Simulation summary

In6 Mg1 Zr1 (#123) / MGGAC / electronic DOS in a window of about ±0.2 eV centered on the Fermi energy: 0.450 states/eV per atom
rhombohedral LaFeO3 (R-3c), -1% uniaxial strain along [0001] / optB86b-vdW / electronic DOS in a window of about ±0.2 eV centered on the Fermi energy: 0.676 states/eV per atom / spin polarisation near the Fermi level: -54.29 % / largest atomic spin magnetic moment: 2.937 Bohr magnetons [measured: unstrained LaFeO3 (orthorhombic perovskite, Pnma): ordered moment 4.6 μB (for Fe)]
Hf3Se4Te2 (C2/m), -4.5% biaxial strain in the (100) plane / HSE06+D3(BJ) / electronic DOS in a window of about ±0.2 eV centered on the Fermi energy: 0.115 states/eV per atom / strain energy per atom: 31.98 meV per atom / ⟨σ_∥⟩ (tension positive): -3.850 GPa
Ir1 Mg1 Ni1 Sc1 (#216) / HISS / electronic DOS in a window of about ±0.2 eV centered on the Fermi energy: 0.258 states/eV per atom / average Fermi velocity: 5.689 10⁵ m/s / isotropic shear modulus μ (Hill approximation): 48.83 GPa / Hill-averaged Young's modulus: 131.3 GPa / elastic tensor component C11: 171.2 GPa / elastic tensor component C12: 125.5 GPa
Co1 Ni4 Pd1 (#65), +2.25% equibiaxial strain in (001) / WC / electronic DOS in a window of about ±0.2 eV centered on the Fermi energy: 1.448 states/eV per atom / spin polarisation near the Fermi level: -78.88 % / largest atomic spin magnetic moment: 1.887 Bohr magnetons
Ti2GaN (P63/mmc) / DFT (PBEsol) / electronic DOS in a window of about ±0.2 eV centered on the Fermi energy: 0.410 states/eV per atom
ordered Mg0.5Zn0.5RhGa (#164) / DFT (LDA) / electronic DOS in a window of about ±0.2 eV centered on the Fermi energy: 0.381 states/eV per atom
Pt1 Rh2 Ti3 (#123), lattice fixed to that of Sc3Rh2Pt / DFT (r2SCAN) / electronic DOS in a window of about ±0.2 eV centered on the Fermi energy: 1.546 states/eV per atom / direction-averaged Drude plasma frequency: 5.126 eV / free-carrier plasma energy in the ab plane: 5.347 eV / c-axis unscreened plasma energy: 4.654 eV / ρ_0λ averaged over transport directions: 6.458 10⁻¹⁶ Ω m² / basal-plane ρλ: 5.929 10⁻¹⁶ Ω m²
La1 Ni1 O2 (#123), -3% equibiaxial strain in (100) / LDA (VWN) / electronic DOS in a window of about ±0.2 eV centered on the Fermi energy: 0.310 states/eV per atom / average Fermi velocity: 4.830 10⁵ m/s / largest atomic spin magnetic moment: 0.000 Bohr magnetons
CaY2Ru (P4/mmm) / LAK / electronic DOS in a window of about ±0.2 eV centered on the Fermi energy: 0.601 states/eV per atom
As2 Ca1 Mn2 (#11) / DFT (PBEsol) (remark: doubtful) / electronic DOS in a window of about ±0.2 eV centered on the Fermi energy: 0.659 states/eV per atom / spin polarisation near the Fermi level: -8.57 % / largest atomic spin magnetic moment: 2.486 Bohr magnetons
Co1 N1 Zn3 (#123), uniaxially strained by +2% along [001] / DFT (PBEsol) / electronic DOS in a window of about ±0.2 eV centered on the Fermi energy: 0.381 states/eV per atom / spin polarisation near the Fermi level: -6.03 % / largest atomic spin magnetic moment: 0.607 Bohr magnetons / strain energy per atom: 3.624 meV per atom / uniaxial stress (tension positive): 4.706 GPa
Hf1 Se6 Ta1 Ti1 (#156) / DFT (LDA) / electronic DOS in a window of about ±0.2 eV centered on the Fermi energy: 0.388 states/eV per atom
BaScIn2 (P4/mmm), on the lattice of BaYIn2 / WC / electronic DOS in a window of about ±0.2 eV centered on the Fermi energy: 0.850 states/eV per atom / average Fermi velocity: 3.679 10⁵ m/s
Ag3 Au1 In2 (#6) / DFT (r2SCAN) / electronic DOS in a window of about ±0.2 eV centered on the Fermi energy: 0.240 states/eV per atom / direction-averaged Drude plasma frequency: 6.643 eV / ρ_0λ averaged over transport directions: 13.26 10⁻¹⁶ Ω m²
nisbite (nickel diantimonide) / mBEEF / electronic DOS in a window of about ±0.2 eV centered on the Fermi energy: 0.411 states/eV per atom